DFT results

r²SCAN predicts that Zr6MoSb2 (P-62m) has a mean atomic volume of 22.0 Å3/atom. r²SCAN gives Na2NiRhGe2 (P-4m2) a mean atomic volume of 18.7 Å3/atom. r²SCAN predicts that Li2PbSiO4 (Pmn2_1) has a mean atomic volume of 11.8 Å3/atom. r²SCAN predicts that K3AlBiAs (Pmc21) has a mean atomic volume of 31.3 Å3/atom. r²SCAN predicts that CsMg2InBr6 (P-6m2) has a mean atomic volume of 31.6 Å3/atom. r²SCAN predicts that RaSrNb2O7 (Cmc2_1) has a mean atomic volume of 15.0 Å3/atom. r²SCAN gives NaNbTeS (P21/m) a mean atomic volume of 22.4 Å3/atom. r²SCAN gives defect stannite zinc gallium selenide (I-42m) a mean atomic volume of 24.0 Å3/atom. HSE06 gives Li2Mg4O5 (P-3m1) a mean atomic volume of 8.9 Å3/atom. r2SCAN+D4 predicts that Hg3GeS2F6 (P-3m1) has a mean atomic volume of 18.2 Å3/atom. r2SCAN+rVV10 predicts that CsAgBrCl (P4/nmm) has a mean atomic volume of 32.0 Å3/atom. r2SCAN+rVV10 gives CaPdSi (P2_1/c) a mean atomic volume of 19.3 Å3/atom. HSE06 predicts that YCr2Se4 (C2/m) has a mean atomic volume of 23.5 Å3/atom. r²SCAN gives Y2WO6 (yttrium oxytungstate) (P2_12_12_1) a mean atomic volume of 13.0 Å3/atom. Experimentally, it has a volume of 12.98 Å³/atom (diffraction). r²SCAN predicts that Tc2Os7C (P6_3/mmc) has a mean atomic volume of 13.2 Å3/atom. r²SCAN predicts that Sr2Y5As5 (I4/mmm) has a mean atomic volume of 29.7 Å3/atom. r2SCAN+rVV10 predicts that KNaCl2 (R-3m) has a mean atomic volume of 25.7 Å3/atom. r²SCAN predicts that TaW2Tc (F-43m) has a mean atomic volume of 15.9 Å3/atom. r²SCAN predicts that Bi4Ti2SnO12 (R3) has a mean atomic volume of 13.2 Å3/atom. r2SCAN+rVV10 gives cubic perovskite barium metasilicate a mean atomic volume of 10.8 Å3/atom. r2SCAN+rVV10 predicts that CsAg2AuS2 (C2/m) has a mean atomic volume of 28.3 Å3/atom. r2SCAN+rVV10 predicts that LiBeBi (Pnma) has a mean atomic volume of 18.9 Å3/atom. r²SCAN predicts that LuReB2 (Pnma) has a mean atomic volume of 12.1 Å3/atom. r2SCAN+rVV10 predicts that SnTe (tin telluride) (P6_3/mmc) has a mean atomic volume of 31.9 Å3/atom. Experiment gives SnTe (Fm-3m) a volume of 31.45 Å³/atom (diffraction). r²SCAN gives Li9Y (R-3m) a mean atomic volume of 23.2 Å3/atom. r²SCAN predicts that Li7Sr3Si2 (P-3m1) has a mean atomic volume of 27.5 Å3/atom. r2SCAN+rVV10 predicts that LiBaP (P6_3/mmc) has a mean atomic volume of 25.4 Å3/atom. r2SCAN+rVV10 gives Cs2Se3S2 (P2_12_12_1) a mean atomic volume of 33.5 Å3/atom. r²SCAN gives NaYPt2As2 (P6_3/mmc) a mean atomic volume of 21.0 Å3/atom. LDA gives PdAu2Cd (P4/mmm) a mean atomic volume of 16.2 Å3/atom. r2SCAN+rVV10 predicts that AgInGeSe4 (I-4) has a mean atomic volume of 26.0 Å3/atom. r2SCAN+rVV10 gives Y4SiCl6 (Pbam) a mean atomic volume of 29.9 Å3/atom.